Calculated properties

With DFT (PBEsol), we obtain for Y2Ir2AlGa2 (Cm) a volume of 18.5 Å³ per atom.
With DFT (LDA), we obtain for Fe₂CoNi₄W (P4/mmm) (1 + 1 superlattice) a net magnetic moment of 0.75 μB per atom.
With EAM (force field), we obtain for Co3Pt (P4/mmm) a volume of 12.0 Å³ per atom.
Calculations on RbTlK₂Cd₂O₄ (P4mm) (1 + 1 superlattice) with hybrid DFT (HSE06) yield a volume of 23.1 Å³ per atom.
With hybrid DFT (HSE06), we obtain for TiGeO₄ (P-42₁m) (2 + 2 superlattice) a median energy of the optical transitions of 8.960 eV.
Calculations on Co₂Cu₂NiAg (Amm2) (1 + 1 superlattice) with DFT (r2SCAN) (remark: doubtful: it relaxed to a cell whose proportions differ from the given one's by over 8%) yield a density of states within about 0.4 eV of the Fermi level of 0.658 states/eV per atom, a spin polarisation near the Fermi level of -56.61 % and a largest spin moment on one atom of 1.946 μB.
With HLE17, we obtain for chalcopyrite ZnSiAs₂ a mean electron effective mass of 0.09 electron masses.
Calculations on ordered Cs₀.₅Na₀.₅ZnAs₀.₅P₀.₅ (Pm) (2 + 2 superlattice) with DFT (r2SCAN) yield a calculated band gap of 0.70 eV.
Calculations on 3R-NbS₂ (R3m) with r2SCAN+D3(BJ) yield a density of states within about 0.4 eV of the Fermi level of 0.695 states/eV per atom.
Calculations on Ga2AlInSe2S2 (P3m1) (1 + 1 superlattice) with TPSS yield a mean electron effective mass of 0.19 electron masses.
Calculations on Pt2Mo-type VNi₂ (Immm) with optB86b-vdW yield a volume of 11.2 Å³ per atom. In experiments on it, the volume is 11.57 Å³/atom (diffraction).
With DFT (PBEsol), we obtain for CoPd₃ (P6₃/mmc) a density of states within about 0.4 eV of the Fermi level of 1.381 states/eV per atom, a spin polarisation near the Fermi level of -61.79 % and a largest spin moment on one atom of 2.121 μB. Experimentally, CoPd3 (phase not stated) has an ordered moment of 1.92 μB (for Co, neutron diffraction).
With WC, we obtain for CaNiSnGe2 (I4mm) (remark: doubtful: it includes the strain energy of another functional's geometry) a formation energy of -0.44 eV per atom.
With DFT (PBEsol), we obtain for MnFeNi4GaSi (P4mm) (2 + 2 superlattice) a density of 8.248 g/cm³, a mean distance to the nearest neighbour of 2.467 Å, a lattice constant a of 3.640 Å, a lattice constant c of 13.47 Å, a mean distance from Ga to its 12 nearest neighbours of 2.530 Å and a mean distance from Si to its 12 nearest neighbours of 2.493 Å.
With HISS, we obtain for SrCuO₂ (Cmcm) a calculated band gap of 0.00 eV. In the lab, it shows an optical gap of 1.42 eV (roughly, for light polarised along the Cu–O chains, at 300 K, by optical absorption and photoreflectance, on a single crystal).
With DFT (PBEsol), we obtain for ordered Zr₁.₅Ti₁.₅Sn (P-3m1) (2 + 2 superlattice) a volume of 19.4 Å³ per atom.
Calculations on ordered LaZr₀.₅Ti₀.₅Si₀.₅Ge₀.₅ (P222₁) (1 + 1 superlattice) with DFT (PBEsol) yield a density of states within about 0.4 eV of the Fermi level of 1.210 states/eV per atom.
Calculations on ordered Ga₀.₅In₀.₅O (R-3m) with RPA@r2SCAN yield a formation energy of -1.34 eV per atom.
With PET-MAD-S 1.6 (machine-learned potential), we obtain for ordered ReSTe₀.₅Se₀.₅ (Imm2) (1 + 1 superlattice) an elastic Debye temperature of 282.5 K.
Calculations on ZrTaV₄ (F-43m) (1 + 1 superlattice) with vdW-DF2 yield a bulk modulus of 154 GPa.
Calculations on a sheet of Ta2CSeTe with HSE06+D3(BJ) (remark: doubtful) yield a work function of 5.03 eV.
With DFT (PBEsol), we obtain for TaAu₃Zn₂ (P4/mmm) a calculated band gap of 0.00 eV.
With DFT (r2SCAN), we obtain for Mg2Ag3In (P-3m1) a lattice constant a of 4.720 Å, a lattice constant c of 5.744 Å, a density of 7.299 g/cm³, a mean distance to the nearest neighbour of 2.843 Å and a mean distance from In to its 8 nearest neighbours of 2.904 Å.
With hybrid DFT (HSE06), we obtain for YGe₂ (I4₁/amd) a density of states within about 0.4 eV of the Fermi level of 0.306 states/eV per atom.